{"compound": "rubidium tetrafluoroborate", "space_group": "#62", "method": "r2SCAN+rVV10", "average volume per atom [Å3/atom]": 14.5, "experimental value": "volume 15.61 Å³/atom (diffraction)"}
{"compound": "C15b Laves phase CaMgNi4", "method": "r2SCAN meta-GGA", "calculated density [g cm⁻³]": 5.93, "energy relative to competing phases [meV per atom]": 7, "cohesive energy E_c [eV/atom]": 3.86, "Fermi-level density of states [per eV per atom]": 0.71}